First-principles data

Within GGA-PBEsol, the (100) surface plane of AlNiScN [P4/nmm] (5.0 Å thick) is found to have a density of states within about 0.2 eV of the Fermi energy of 0.820 states/eV per atom. Within r²SCAN, IrTaSi [Pnma] is found to have an a of 6.398 Å, a b of 3.782 Å and a cell parameter along the c axis of 7.275 Å. Experiment gives it a = 6.381, b = 3.787, c = 7.268 Å (diffraction, on the paper's own axes). NiPd2Te4 [C2/m] was studied in GGA-PBEsol, where its lowest optical phonon frequency at Γ (imaginary shown as negative) equals 50.89 cm⁻¹. Within r²SCAN, Ga2Ni2ScLa [P-3m1] is found to have a V/N of 18.4 Å^3/atom. Neutral In_Hf in InRu2Hf [P4/mmm] (32-site supercell, all Δμ = 0 relative to the elemental phases) was studied in GGA-PBEsol, where its defect formation energy equals 1.75 eV. The (100) surface plane of Al3Ca2 [Fdd2] (10.1 Å thick) was studied in r²SCAN, where its average nearest-neighbor distance ⟨d_NN⟩ equals 2.808 Å, its extent of the slab's atomic coordinates along the surface normal equals 9.129 Å and its minimum interatomic distance equals 2.596 Å. Pb_Sb in a sheet of CoSb2O3Br2 (x_Pb = 25%) was studied in vdW-DF2 (remark: not the ground state), where its total magnetic moment per cell equals 7 μB and its largest on-site spin moment equals 2.674 μB. La3Sr3Na3O2F16 [P1] (far configuration) was studied in PBEsol+D3(BJ), where its total magnetic moment per cell equals 2 μB and its largest on-site spin moment equals 0.709 μB. The (010) surface of Sn3Ge2Si [Cm] (6.4 Å film, hydrogen-capped) was studied in GGA-PBEsol, where its electron affinity (EA) equals 3.50 eV. La4PTe3 [C2/m] was studied in r²SCAN, where its density of states within about 0.4 eV of the Fermi energy equals 0.530 states/eV per atom. S_O (site 2 of 2) in trirutile VTa2O6 (1 out of 24) was studied in HISS (remark: not the ground state), where its computed widest band gap in the vicinity of the Fermi level equals 2.185 eV, its computed energy separation between the highest filled and lowest empty states equals 2.185 eV, its total magnetic moment per cell equals 12 μB and its largest on-site spin moment equals 2.450 μB. P_Te in TeO3 [R-3c] (1 out of 8) was studied in r²SCAN, where its total magnetic moment per cell equals 0.999 μB and its largest on-site spin moment equals 0.144 μB. Within HSE, the (10-10) surface plane of Mg2Si [P-62m] (18.2 Å thick) is found to have a density of states within about 0.2 eV of the Fermi energy of 0.146 states/eV per atom. TiNb2C3 [C2/m] was studied in SCAN+rVV10 (remark: doubtful: it includes the strain energy of another functional's geometry), where its formation energy per atom equals -0.81 eV/atom. Sn2Ir2Ti2LiNa [P-4m2] was studied in HSE, where its median optical transition energy equals 4.049 eV and its energy of mixing ΔE_mix (reference states: LiTiIrSn and NaTiIrSn, both in space group F-43m) equals 8.829 meV per atom. Within SG4, the (11-20) surface plane of BiHgAs [R3m] (8.0 Å thick) is found to have a computed band gap of 0.57 eV. Within GGA-PBEsol, the (11-20) surface plane of IrLaAs2 [R-3m] (6.1 Å thick) is found to have a surface energy per unit area of 1.28 J m⁻². The (100) surface of Y3PSb2 [I4/mmm] (4.2 Å film) was studied in r²SCAN, where its electron affinity (EA) equals 3.53 eV. Neutral V_Rh in Rh2CuO4 [Fd-3m] (28-site supercell, all Δμ = 0 relative to the elemental phases) was studied in HSE (remark: doubtful: it includes the strain energy of another functional's geometry), where its defect formation energy equals 3.47 eV. Within r²SCAN, the (100) surface of Na2Fe2OSe2 [I4/mmm] (6.0 Å film) is found to have a WF of 3.48 eV. Neutral V_Ir (site 1 of 3) in Ir4MnY2Si3 [P-4m2] (30-site supercell, all Δμ = 0 relative to the elemental phases) was studied in PET-OMat-S (machine-learned potential) (remark: not the ground state), where its defect formation energy equals 2.62 eV. Within r²SCAN, MgAg2Cu [Fm-3m] is found to have a formation energy per atom of -0.04 eV/atom. FrNbF6 [R-3] was studied in PET-MAD-S 1.6 (machine-learned potential), where its C44 equals 6.78 GPa, its Poisson's ratio from the Hill-averaged bulk and shear moduli equals 0.288, its v_L (polycrystal) equals 2.414 km s⁻¹, its transverse sound velocity v_t of the polycrystalline aggregate equals 1.317 km s⁻¹ and its θ_D from elastic constants equals 163.5 K. Within MEAM (force field), PtFe3 [P6_3/mmc] is found to have a V/N of 12.6 Å^3/atom. As measured, PtFe3 (Pm-3m) has a volume of 12.97 Å³/atom (diffraction). Within r²SCAN, the (100) surface plane of La3B2N4 [Immm] (7.2 Å thick) is found to have an average nearest-neighbor distance ⟨d_NN⟩ of 1.781 Å, an extent of the slab's atomic coordinates along the surface normal of 5.724 Å and a minimum interatomic distance of 1.463 Å. Within r²SCAN, the (110) surface plane of MoTiN [I4_1md] (4.4 Å thick) is found to have a WF of 3.61 eV. TlInCdGeSe4 [I222] was studied in rMS-RPBEl (remark: doubtful: the cell and its end members may not have kept one structure), where its energy of mixing ΔE_mix (reference states: Tl2CdGeSe4 and In2CdGeSe4, both in space group I-42m) equals 1.352 meV per atom. Within MS-PBEl, TiSTe [R-3m] (remark: doubtful: it includes the strain energy of another functional's geometry) is found to have a formation energy per atom of -1.04 eV/atom. Within CAM-B3LYP, a neutral Cd vacancy (site 2 of 6) in Cd3ZnS4 [Pm] (32-atom cell) is found to have a largest on-site spin moment of 0.395 μB. Within rigid-ion Morse (force field), ZnSiO3 [R3c] is found to have a V/N of 8.9 Å^3/atom. Experimentally, ZnSiO3 (C2/c) has a volume of 11.05 Å³/atom (diffraction). The (100) surface plane of InSeO3F [P2_1/m] (8.4 Å thick) was studied in HSE03, where its IP equals 8.44 eV. Sn4TiS7Se3 [P3m1] was studied in rev-vdW-DF2, where its formation energy per atom equals -0.62 eV/atom.